First-principles data

La-Ga compound LaGa6 in Pm-3m
functional: PBEsol
energy of formation: 0.3 eV/atom

face-centered cubic gold, +3% (110) biaxial strain
functional: MACE-MPA-0 (machine-learned potential)
energy relative to the unstrained cell: 13.04 meV/atom
mean in-plane stress, positive in tension: 4.054 GPa

phi-AgIn2 in I4/mcm
functional: PBEsol
remark: without LO-TO splitting
top optical phonon: 173 cm-1

Ti-W-Ru compound Ti2WRu3 in P4/mmm
functional: PET-OMat-S (machine-learned potential)
energy of formation: -0.4 eV/atom

In2GaN3 in I4/mmm
functional: PBEsol
remark: doubtful: the gap is so narrow that the bands may be inverted
hole mass (harmonic mean over directions): 0.872 m_e

WCSi in I4mm
functional: AM05
density of states within about 0.2 eV of the Fermi level: 0.404 states/eV per atom
mean Fermi velocity: 5.436 10⁵ m/s

Ge2SiC in P-4m2, -2% uniaxial strain along [001]
functional: PBE+D3
volume: 17 Å³/atom

Heusler ScPd2Sn in Fm-3m
functional: PBEsol
bulk modulus: 142 GPa

LaCuSi in P63/mmc
functional: LDA
volume: 20 Å³/atom
lab value: volume 21.41 Å³/atom (diffraction)

NaCl-type scandium monosulfide, uniaxial strain ε = +0.75% along [110]
functional: r²SCAN
volume: 18 Å³/atom
lab value: unstrained ScS (Fm-3m): volume 17.23 Å³/atom (diffraction)

cubic cadmium fluoride
functional: PBEsol
volume: 13 Å³/atom
lab value: volume 13.03 Å³/atom (diffraction)

rutile iridium oxide
functional: PBE
energy of formation: -0.8 eV/atom
lab value: formation enthalpy -242 kJ/mol (tetragonal)

sodium hexafluoroantimonate in Fm-3m, uniaxial strain ε = -1.5% along [111]
functional: PBEsol
volume: 18 Å³/atom
lab value: unstrained NaSbF6 (Fm-3m): volume 17.13 Å³/atom (diffraction)

molybdenum phosphide in P-6m2, +4.5% (10-10) biaxial strain
functional: vdW-DF
calculated band gap: 0.0 eV
lab value: unstrained MoP (P-6m2): band gap 0 eV (a metal, no gap)

WC-type zirconium monotelluride
functional: PBE
remark: without LO-TO splitting
top optical phonon: 202 cm-1

TiAlN2 (titanium aluminum nitride) in P-4m2
functional: PBEsol
energy of formation: -1.3 eV/atom